Simulation summary

Task: estimate the rev-vdW-DF2 result for Ge1 Pd1 Ti1 (No. 129) (lattice parameters set to MoPdGe values).
Answer: average DOS within approximately ±0.2 eV of the Fermi level 0.817 states/eV per atom

Q: What does r2SCAN+D3(BJ) give for orthorhombic silicon diselenide (biaxial ε∥ = -0.5%, (100) plane)?
A: The largest Si–ligand distance in the first coordination shell is 2.279 Å and the (100) out-of-plane strain is 0.284 %.

Q: What does PBE give for Nb₂C (diniobium carbide) (No. 62) (under uniaxial strain of -1.6% in the [010] direction)?
A: The average DOS within approximately ±0.4 eV of the Fermi level is 0.410 states/eV per atom.

Task: estimate the revTPSS result for C1 Ge2 Pb3 (No. 156).
Answer: average DOS within approximately ±0.2 eV of the Fermi level 0.217 states/eV per atom

Task: estimate the PET-OMat-S (machine-learned potential) result for Fe1 Ni3 Pt1 Ru3 (No. 115).
Answer: enthalpy of formation 0.07 eV per atom

Task: estimate the PBE result for HfTi2N3 (I4/mmm) (remark: doubtful: it includes the strain energy of another functional's geometry).
Answer: enthalpy of formation -1.91 eV per atom

Q: What does PBE give for InGaSb2 (R-3m)?
A: The enthalpy of formation is 0.04 eV per atom.

Task: estimate the PBE result for C54 titanium disilicide (at p = 3 GPa).
Answer: V/N 13.8 Å3/atom
Experiment gives TiSi2 (Fddd) at ambient pressure a volume of 14.14 Å³/atom (diffraction).

Q: What does r2SCAN give for AgNO₃ (silver nitrate) (No. 160)?
A: The V/N is 12.1 Å3/atom.
Experimentally, AgNO3 (Pbca) has a volume of 12.97 Å³/atom (diffraction).

Q: What does PBE give for Ir2 Si2 Zn1 (No. 164) (biaxial ε∥ = +0.5%, (0001) plane) (remark: doubtful)?
A: The avg. in-plane stress (+ = tension) is 0.366 GPa.

Q: What does AM05 give for bcc iron (No. 229)?
A: The elastic tensor component C12 is 165.7 GPa, the elastic tensor component C44 is 124.1 GPa, the largest single-site spin moment (m_max) is 2.134 μB, the ν_VRH is 0.298, the longitudinal acoustic velocity (polycrystalline average) is 6.346 km/s and the transverse elastic wave velocity in the polycrystal is 3.403 km/s.
Measurements on Fe (Im-3m) find a C12 of 146 GPa (α, 298 K), a C44 of 117 GPa (bcc), an ordered moment of 2.18 μB (for Fe, net of 3d and 4s parts, neutron diffraction), a Poisson's ratio of 0.29 (α, bcc), a longitudinal speed of sound of 5957 m/s, or 5.957 km/s (293 K, soft iron) and a transverse speed of sound of 3.23 km/s (293 K, isotropic solid).

Task: estimate the PBE+U result for Ni1 O5 S2 (No. 15).
Answer: enthalpy of formation -1.49 eV per atom

Q: What does SCAN give for Au1 Co1 Cu2 Sn4 (No. 156)?
A: The average DOS within approximately ±0.2 eV of the Fermi level is 0.369 states/eV per atom.

Task: estimate the PBE+rVV10L result for Hf1 Ta1 (No. 65).
Answer: average DOS within approximately ±0.2 eV of the Fermi level 1.668 states/eV per atom

Task: estimate the PET-OMAD-S (machine-learned potential) result for ordered LiTa₀.₅Nb₀.₅S₃ (No. 83) (at p = 6 GPa).
Answer: V/N 17.8 Å3/atom

Q: What does rev-vdW-DF2 give for 2H-lead iodide?
A: The V/N is 42.4 Å3/atom.
Experiment gives it a volume of 41.79 Å³/atom (diffraction).